crystal, space group, system, functional, result, measured
Ti4Be2ZnB4, Cmmm, -, DFT (PBEsol), enthalpy of formation -0.68 eV per atom, -
KBaAu4, P6/mmm, -, "phonons alone in r2SCAN, at 300 K", "electron λ_mfp (300 K, r2SCAN) 13.7 nm", -
ScNbB4, P6/mmm, (10-13) facet, r2SCAN meta-GGA, surface energy σ 3.13 J/m², -
Ag3Cu8AuO6, P-1, -, Boltzmann equation in r2SCAN+U, "κ_lat anisotropy ratio (max/min) at room temperature from BTE calculations using r2SCAN with a Hubbard U correction 1.42; r2SCAN+U BTE phonon thermal conductivity κph in the direction of poorest heat conduction at room temperature 1.38 W/(m K); r2SCAN+U BTE mode-averaged phonon linewidth normalized by frequency at room temperature 3.68 %; r2SCAN+U BTE lattice thermal conductivity κ_lat at room temperature, averaged over x, y and z 1.62 W/(m K)", -
Co21Ge2B6, Fm-3m, -, r2SCAN meta-GGA, net magnetization 0.85 μB per atom, saturation moment per atom 0.406 μB (Cr23C6 type)
Ir2SnSb, Pmc2_1, (010) facet, r2SCAN meta-GGA, surface energy σ 1.33 J/m², -
TiSe7, P2_1/m, (10-1) facet, r2SCAN+D4, surface energy σ 0.15 J/m², -
Ti7MnFe16Si8, R3m, -, r2SCAN meta-GGA, shear elastic modulus 161 GPa; tensile modulus 397 GPa, -
BaOsIrP2, I-4m2, -, r2SCAN meta-GGA, volume 20.2 A^3/atom, -
Sn6SiO8, P6_3mc, (10-10) facet, r2SCAN meta-GGA, surface energy σ 0.24 J/m², -
RaPb, Cmcm, (010) facet, r2SCAN meta-GGA, E_vac − EF 1.95 eV, -
Rb2MgBr4, I4/mmm, -, r2SCAN+rVV10, volume 33.4 A^3/atom, -
CaZr2MoIn2, P4/mmm, -, DFT (PBEsol), enthalpy of formation -0.30 eV per atom, -
ZnTiN2 (zinc titanium nitride), I-42d, temperature: 300, r2SCAN meta-GGA, "maximum directional lattice thermal conductivity at room temperature from the Boltzmann transport equation with r2SCAN 30.10 W/(m K); direction-averaged phonon thermal conductivity of the isotopically pure crystal at room temperature from the Boltzmann transport equation with r2SCAN 28.90 W/(m K); four-phonon contribution to the total scattering rate of heat-carrying phonons at room temperature (BTE, r2SCAN) 4.1 %; mean free path above which phonons carry half of the heat at room temperature (Boltzmann transport, r²SCAN) 163.3 nm; r2SCAN phonon thermal conductivity in the a direction at room temperature from Boltzmann transport theory 26.66 W/(m K); κph(300 K) parallel to b from the Peierls–Boltzmann equation at the r²SCAN level 26.66 W/(m K)", -
Li2MgSe2, P3m1, -, r2SCAN+rVV10, enthalpy of formation -1.40 eV per atom, -
TlGa5Te8, P2, temperature: 300, "Boltzmann equation in PET-MAD, on a structure that the potential relaxed and DFT didn't", "relative weight of the Wigner coherence term in κ_lat at room temperature (BTE with an ML interatomic potential) 20.78 %; relative weight of the four-phonon channel in the scattering of phonons that carry heat, from MLIP-based Boltzmann transport at room temperature 16.5 %; phonon mean-free-path at a normalised accumulated thermal conductivity of 0.5 at room temperature (Peierls–Boltzmann equation, ML interatomic potential) 4.7 nm; lattice thermal conductivity κa at room temperature (Boltzmann transport, ML potential) 0.81 W/(m K); lattice thermal conductivity κb at room temperature from BTE calculations with an ML potential 0.80 W/(m K); κL along c at room temperature (MLIP-BTE) 0.14 W/(m K)", -
Ca2Th3P4, R-3m, -, r2SCAN meta-GGA, "transparency bandwidth above the lowest plasmon energy 0.00 eV; energy width of the hyperbolic regime 0.00 eV; CIELAB chroma 4; CIELAB L* 56; redness (a*) -4; b* color value (+ yellow, − blue) -2", -
TmMgAgAs2, P3m1, carriers: holes, "PBEsol, with HSE06's band energies", "relative contribution of acoustic modes to the resistivity of holes, to the nearest 5% 5 %; m*_DOS,h (HSE06 bands) 0.58 m₀", -
CaHgO2, C2/m, -, DD-RSH-CAM with spin-orbit coupling, calculated DD-RSH-CAM Eg(min. direct) − Eg(fundamental) 0.67 eV, -
LiScO2 (lithium scandate), Pnma, (102) facet, r2SCAN+rVV10, surface energy σ 1.37 J/m², -
LiBiSiS4, P4/nbm, -, r2SCAN+rVV10, net magnetization 0.00 μB per atom, -
HfSnO4, P-42_1m, -, r2SCAN meta-GGA, calculated minimum direct energy gap 3.35 eV, -
BaCd3Sn4P8, P-4, -, r2SCAN meta-GGA, volume 27.5 A^3/atom, -
CsCu3O2, P-3m1, -, HSE06 hybrid DFT, volume 22.6 A^3/atom, volume 21.65 Å³/atom (diffraction)
TaOBr3 (tantalum oxytribromide), P2_1/m, -, DFT (PBEsol), enthalpy of formation -1.48 eV per atom, -
Hf3CoRh2Bi3, Imm2, -, r2SCAN meta-GGA, net magnetization 0.00 μB per atom, -
BiScS3, Pnma, "gap: own, wavelength: 589, thickness: 500", "r2SCAN with independent particles and r2SCANh's gap, at 589 nm", refractive index at 589 nm (for photon energies below the direct gap) 3.34; birefringence Δn at 589 nm for a photon energy below the direct gap 0.055, -
Ba3Mg4Cd2As6, I4/mmm, -, HSE06+D3, volume 24.4 A^3/atom, -
GdRuBe2B2, Pbam, -, r2SCAN meta-GGA, shear elastic modulus 115 GPa; tensile modulus 280 GPa, -
orthorhombic TiNiSi, Pnma, -, r2SCAN meta-GGA, mass density 5.75 g/cc; energy relative to competing phases -81 meV atom⁻¹; atomisation energy per atom 5.54 eV per atom; density of states at the Fermi level 0.12 per eV per atom, -
TlCuCdS2, I-4m2, -, HSE06 hybrid DFT, calculated minimum direct energy gap 1.76 eV; calculated energy gap including spin-orbit interaction 1.58 eV, -
BeB2O4, R-3, -, r2SCAN meta-GGA, mass density 3.16 g/cc; atomisation energy per atom 6.64 eV per atom, -